{"compound": "Bi2MgO4", "space_group": "No. 130", "method": "PBEsol", "crystal density [g/cm³]": 8.46, "E_hull (compound itself excluded from the hull) [meV per atom]": 129}
{"compound": "HfTaSi", "space_group": "No. 189", "system": "(21-31)-oriented surface", "method": "r2SCAN", "E_surf [J/m²]": 2.43}
{"compound": "NaSbTe2", "space_group": "No. 164", "method": "HSE06", "theoretical VBM–CBM gap [eV]": 1.04, "measured": "NaSbTe2 (alloy, Fm-3m): band gap 0.47 eV"}
{"compound": "Ba2BiSbO6", "space_group": "No. 148", "method": "G0W0@r2SCAN", "theoretical G₀W₀ gap [eV]": 3.28}
{"compound": "SbS", "space_group": "No. 14", "method": "r2SCAN+rVV10", "magnetization M [μB per atom]": 0.00}
{"compound": "CsLi11Ta2Sb2S16", "space_group": "No. 2", "method": "r2SCAN+rVV10", "magnetization M [μB per atom]": 0.00}
{"compound": "monoclinic lithium metavanadate", "space_group": "No. 15", "method": "r2SCAN+U", "average volume per atom [Å³ per atom]": 11.6}
{"compound": "indium monoiodide (InI)", "space_group": "No. 63", "method": "QSGW with the vertex", "vertex-corrected QSGW band gap [eV]": 2.21, "vertex-corrected QSGW direct band gap [eV]": 2.21}
{"compound": "AlGeAsO6", "space_group": "No. 31", "system": "fluorine in an interstitial position", "method": "the study of a defect (r2SCAN, against HSE06's band edges)", "defect formation energy (DFE) with EF at the center of the band gap, under defect-favoring growth conditions [eV]": 5.87, "F_i formation energy (EF at midgap, elemental F reference) [eV]": 3.06}
{"compound": "AlHf8Ge14O44(AsO4)", "space_group": "No. 1", "system": "no spin", "method": "r2SCAN", "E_form [eV atom⁻¹]": -2.45}
{"compound": "InAl2Cl7", "space_group": "No. 5", "method": "HSE06", "theoretical VBM–CBM gap [eV]": 5.02}
{"compound": "Li2ZnSiSe4", "space_group": "I-42m", "method": "HSE06", "theoretical minimum direct energy gap [eV]": 3.00, "theoretical Eg (with SOC) [eV]": 2.86}
{"compound": "LiNbO3-type magnesium titanium trioxide", "space_group": "No. 161", "system": "(11-20)-oriented surface", "method": "PBEsol", "E_surf [J/m²]": 1.43}
{"compound": "Hf3TiGe7TcF32", "space_group": "No. 8", "method": "r2SCAN+rVV10", "crystal density [g/cm³]": 4.57, "E_hull (compound itself excluded from the hull) [meV per atom]": 110}
{"compound": "Mg3Ni5Pt", "space_group": "P6322", "system": "neutral Mg vacancy, Mg-rich", "method": "r2SCAN", "formation enthalpy [eV]": 2.27}
{"compound": "NaHf4GaPb2N2", "space_group": "No. 194", "method": "r2SCAN", "average volume per atom [Å³ per atom]": 18.3}
{"compound": "Cs4MgCd5Te2S6", "space_group": "P21", "method": "r2SCAN+rVV10", "E_form [eV atom⁻¹]": -1.09}
{"compound": "RbZr2OTe2", "space_group": "No. 164", "method": "r2SCAN+rVV10", "E_form [eV atom⁻¹]": -1.42}
{"compound": "Ti3S4", "space_group": "P63/m", "method": "r2SCAN", "crystal density [g/cm³]": 3.41, "E_hull (compound itself excluded from the hull) [meV per atom]": -19, "cohesive energy [eV atom⁻¹]": 5.34, "DOS at EF [per eV per atom]": 0.27, "measured": "Ti3S4 (R-3m): density 3.82 g/cm³ (X-ray density, X-ray powder diffraction)"}
{"compound": "Ca3Nb4O14", "space_group": "No. 166", "method": "r2SCAN", "E_form [eV atom⁻¹]": -2.85}
{"compound": "Yb6Cu23", "space_group": "No. 225", "method": "r2SCAN", "E_form [eV atom⁻¹]": -0.15}
{"compound": "FeTeO3", "space_group": "No. 62", "method": "r2SCAN+U", "site magnetic moment (max.) [μ_B]": 3.45, "saturation magnetisation μ_0M_s [T]": 0.00, "energy change from FM to the most stable non-FM ordering [meV per magnetic atom]": -17}
{"compound": "CsSc2Sb2", "space_group": "No. 139", "method": "r2SCAN+rVV10", "remark": "the magnetic order is undecided", "site magnetic moment (max.) [μ_B]": 0.32, "saturation magnetisation μ_0M_s [T]": 0.00, "absolute DOS spin polarization at EF [%]": 0.00, "energy change from FM to the most stable non-FM ordering [meV per magnetic atom]": -1}
{"compound": "Hf3Hg2N2", "space_group": "R-3m", "method": "r2SCAN", "theoretical VBM–CBM gap [eV]": 0.00}
{"compound": "ScRu2Si2", "space_group": "No. 139", "method": "r2SCAN", "average volume per atom [Å³ per atom]": 15.7}
{"compound": "magnesium telluride (MgTe)", "space_group": "No. 225", "method": "r2SCAN+rVV10", "crystal density [g/cm³]": 4.84, "E_hull (compound itself excluded from the hull) [meV per atom]": 42, "cohesive energy [eV atom⁻¹]": 3.13, "measured": "MgTe (phase not stated): cohesive energy 2.86 eV per atom (heats of formation); MgTe (wurtzite, P63mc): density 3.86 g/cm³ (calculated density)"}
{"compound": "Hf9Ge5", "space_group": "I4/mcm", "system": "no spin", "method": "r2SCAN", "crystal density [g/cm³]": 12.20, "cohesive energy [eV atom⁻¹]": 6.17, "DOS at EF [per eV per atom]": 0.676}
{"compound": "VSiO(PO4)2", "space_group": "No. 2", "method": "r2SCAN", "crystal density [g/cm³]": 2.62, "E_hull (compound itself excluded from the hull) [meV per atom]": 41, "cohesive energy [eV atom⁻¹]": 5.73}
{"compound": "PbSn3O8", "space_group": "No. 65", "method": "r2SCAN+rVV10", "magnetization M [μB per atom]": 0.00}
{"compound": "La2GaO2Cl", "space_group": "Cmcm", "method": "r2SCAN+rVV10", "bulk modulus [GPa]": 73}
{"compound": "Ni2Pd5O12", "space_group": "No. 10", "method": "r2SCAN+U", "bulk modulus [GPa]": 86}
{"compound": "Li2Ni2Ga3", "space_group": "C2/m", "method": "r2SCAN", "modulus of elasticity in shear [GPa]": 44, "modulus of elasticity in tension [GPa]": 115}